Computed values

We ran rSCAN on cadmium zinc indium oxide (CdZnIn₄O₈) [F4̄3m, #216] (remark: doubtful: it includes the strain energy of another functional's geometry) and found that its ΔE_f is -1.75 eV/atom.

When Na3Ba3P2Sb [P-62m] is calculated with DFT (r2SCAN), the atomic volume is 30.5 Å^3/atom.

We ran HISS on the Nb-W-Mo compound NbW₄Mo [C2/m, #12] and found that its atomic volume is 15.9 Å^3/atom.

When PbB₂Se₄ [I422, #97] is calculated with DFT (r2SCAN), the average electronic part of the relative permittivity is 8.529, the long-wavelength index of refraction (isotropic average) is 2.920 and the linear birefringence (e-ray index minus o-ray index) is -0.074.

When tin germanide (Sn₃Ge₅) [Cm, #8] is calculated with MACE-MPA-0 (machine-learned potential), the atomic volume is 27.6 Å^3/atom.

We ran DFT (r2SCAN) on the Ti-Pd compound Ti₅Pd [Cmmm, #65] and found that its cell parameter a is 4.400 angstrom, its unit-cell parameter b is 13.81 angstrom, its lattice constant c is 3.251 angstrom, its ρ_calc is 5.812 g/cc and its mean distance to the closest neighbouring atom is 2.731 angstrom.

We ran hybrid DFT (HSE06) on magnesium copper lead telluride (MgCu₂PbTe₄) [I4̄2m, #121] and found that its atomic volume is 30.9 Å^3/atom.

When Mg2ScZn [P4mm] is calculated with DFT (r2SCAN), the ρ_calc is 3.238 g/cc, the mean distance to the closest neighbouring atom is 2.922 angstrom, the cell parameter a is 3.166 angstrom, the lattice constant c is 8.132 angstrom and the ⟨d_NN⟩ (Zn site, 8-fold coordination) is 2.844 angstrom.

When Bi4O4TeSe [Cmmm] is calculated with PET-OMAD-S (machine-learned potential), the shear modulus (VRH average) is 29.52 GPa, the modulus of elasticity (Hill average) is 78.81 GPa, the maximum zone-centre vibrational frequency of the computational cell is 437.5 1/cm, the E_mix (ref. Bi₂O₂Se and Bi₂O₂Te, both I4/mmm) is 7.783 meV/atom, the Hill-averaged Poisson ratio is 0.335 and the polycrystalline longitudinal elastic wave velocity v_l is 3.512 km/s.

We ran DFT (LDA) on magnesium hafnium nitride (MgHfN₂) [R3̄m, #166] and found that its softest optical mode frequency at q = 0 (negative if unstable) is 171.5 1/cm.

When CsH₂N [P1, #1] is calculated with hybrid DFT (HSE06), the theoretical E_g is 3.17 eV.

We ran mBEEF on B5N3As2 [Imm2] (on the lattice of B5N3P2) and found that its reflectance at 589 nm is 20.45 %, its optical constant k at λ = 589 nm is 0.066, its refractive index n (λ = 193 nm) is 3.377 and its optical constant k at λ = 193 nm is 1.256.

We ran DFT (LDA) on the Zr-Co-Au compound Zr₂Co₂Au [Immm, #71] and found that its density of states N(E) averaged over approximately E_F ± 0.2 eV is 0.956 states/eV per atom and its largest local magnetic moment (spin contribution) is 0.000 Bohr magnetons.

We ran DFT (r2SCAN) on yttrium lithium antimonide (Y₂LiSb₄) [P4̄m2, #115] and found that its phonon contribution to the basal-plane electrical resistivity at room temperature is 17.76 μΩ-cm, its phonon resistivity ρ_ph parallel to c at room temperature is 110.6 μΩ-cm, its total EPC strength λ is 0.462 and its electron mean free path at room temperature is 7.550 nm.

When calcium manganese bromide (CaMnBr₆) [C2, #5] is calculated with rVV10, the CBM effective mass is 1.10 mₑ.

We ran DFT (r2SCAN) on gallium aluminum oxide (GaAlO₃) [R3̄, #148] and found that its theoretical E_g is 4.98 eV. In experiments on GaAlO3 (alloy, R-3c), the band gap is 6.45 eV (film, XPS energy-loss onset).

When Sr2SI2 [P-3m1] is calculated with DFT (LDA), the CBM effective mass is 0.54 mₑ.

When VP2 [C2/m] (-1.6% uniaxial strain along [001]) is calculated with DFT (PBEsol), the atomic volume is 13.1 Å^3/atom.

When the La-Ir-Zn compound LaIrZn [P6̄m2, #187] is calculated with DFT (r2SCAN), the ΔE_f is -0.61 eV/atom.

When calcium zirconium sulfide (Ca₆ZrS₈) [Fm3̄m, #225] is calculated with MS-B86bl, the CBM effective mass is 0.76 mₑ.

When V5Ir [Cmmm] is calculated with SevenNet-l3i5 (machine-learned potential), the atomic volume is 13.8 Å^3/atom.

We ran hybrid DFT (HSE06) on cesium lithium mercury selenide (CsLiHgSe₂) [I4̄m2, #119] and found that its cell parameter a is 4.413 angstrom, its lattice constant c is 14.90 angstrom, its ρ_calc is 5.702 g/cc and its mean distance to the closest neighbouring atom is 2.914 angstrom.

When calcium zinc silicide (CaZn₄Si₃) [P4/mmm, #123] is calculated with mBEEF, the density of states N(E) averaged over approximately E_F ± 0.2 eV is 0.179 states/eV per atom.

We ran GW (G₀W₀@HSE06) on potassium barium arsenide (KBaAs) [P6₃/mmc, #194] and found that its theoretical direct gap E_g,dir is 1.452 eV.